Calculations on Sc substituting for Nb (next to 3 In, 12 Mn and 1 Nb) in Nb3Mn7FeIn (P3m1) (1 in 9) with PET-OMAD-S (machine-learned potential) yield an energy of substitution of -0.1 eV.
With r2SCAN, we obtain for CCaO₃ (P1̄) a volume per atom of 12 Å³ per atom. In experiments on CCaO3 (P-1), the volume is 11.35 Å³/atom (293 K, diffraction).
Calculations on the Cl_Se defect (site 1 of 3) in Cu₂MgSe₄Si (Pmn2₁) (substituted fraction x = 1/16) with r2SCAN+rVV10 (remark: doubtful: it includes the strain energy of another functional's geometry) yield an energy of substitution of 0.6 eV.
Calculations on AuBr₂Cl₂Na₅ (C2/m) with HSE06 yield a mass density of 3.548 g/cc, a mean nearest-neighbour distance of 2.887 angstrom, a cell parameter a of 13.79 angstrom, a cell length b of 4.121 angstrom, a cell length c of 10.29 angstrom and a conventional-cell β of 119.8 deg.